Compound & Symmetry & Case & Theory & Remark & Result & measured \\
\hline
cubic ordered Ga$_{0.25}$Al$_{0.75}$As & P$\bar{4}$3m & - & GW (G₀W₀@r2SCAN) & - & calculated E$_{gap}$ 2.0 eV & Ga0.25Al0.75As (alloy, F-43m): band gap 2.0 eV (300 K, indirect, Schottky barrier photoresponse) \\
rhombohedral V$_3$Mo$_2$ & R$\bar{3}$m & pressure: 3 GPa & DFT (PBEsol) & - & lowest zone-center optical phonon frequency (negative if imaginary) 211.6 cm⁻¹ & - \\
orthorhombic NbPt$_3$ & Fmmm & - & DFT (PBEsol) & - & D(E) averaged from about 0.4 eV below to about 0.4 eV above E$_F$ 0.557 states/eV per atom; frequency of the highest optical mode at Γ in the computed cell 184.7 cm⁻¹ & - \\
monoclinic ordered In$_{0.6}$Ga$_{0.2}$Al$_{0.2}$As & Cm & pressure: 4 GPa & PET-OMat-S (machine-learned potential) & - & average volume per atom 25 A^3/atom & - \\
LuNbO4 & C2/m & - & DFT (r2SCAN) & - & average volume per atom 15 A^3/atom & - \\
tetragonal Ti$_3$RuCd$_2$ & P4/mmm & - & DFT (r2SCAN) & - & average volume per atom 17 A^3/atom & - \\
monoclinic RhPt$_5$ & C2/m & - & DFT (LDA) & - & enthalpy of formation 0.0 eV atom⁻¹ & - \\
monoclinic VAg$_4$ & C2/m & - & hybrid DFT (HSE06) & - & average volume per atom 18 A^3/atom & - \\
tetragonal AgCd$_2$InO$_4$ & I$\bar{4}$2m & in the AgZn$_2$InO$_4$ lattice & hybrid DFT (HSE06) & - & calculated smallest direct gap 0.551 eV & - \\
Sc2AlN3 & C2/c & - & DFT (PBEsol) & - & lowest zone-center optical phonon frequency (negative if imaginary) 127.5 cm⁻¹ & - \\
monoclinic Cs$_2$H$_2$S & C2/c & - & WC & - & enthalpy of formation -0.7 eV atom⁻¹ & - \\
ErFe2Si2 & I4/mmm, tetragonal & - & PBEsol+SOC & - & largest on-site spin moment 2.444 μB; largest single-atom μ$_{orb}$ (magnitude) 3.306 μB & - \\
trigonal CsInW$_2$O$_8$ & P$\bar{3}$m1 & -3% (10$\bar{1}$0) biaxial strain, out-of-plane dimension fixed & DFT (PBEsol) & - & elastic strain energy 7.697 meV/atom; half-trace of the in-plane stress tensor (compression negative) -2.186 GPa & - \\
orthorhombic Mg$_2$NiGa$_3$ & Pmm2 & - & PET-OMat-S (machine-learned potential) & without LO-TO splitting & highest-frequency Γ mode without LO–TO splitting 256 cm⁻¹ & - \\
hexagonal diamond elemental silicon & - & +1% biaxial strain parallel to (11$\bar{2}$0) & QSGW & - & calculated E$_{gap}$ 1.0 eV & unstrained Si (4-layer polytype, P63/mmc): band gap 1.2 eV (optical transmission) \\
monoclinic Na$_2$Hf$_2$O$_5$ & C2/m & -0.75% strain applied along the [100] axis & DD-PBE0 & - & calculated smallest direct gap 6.600 eV & - \\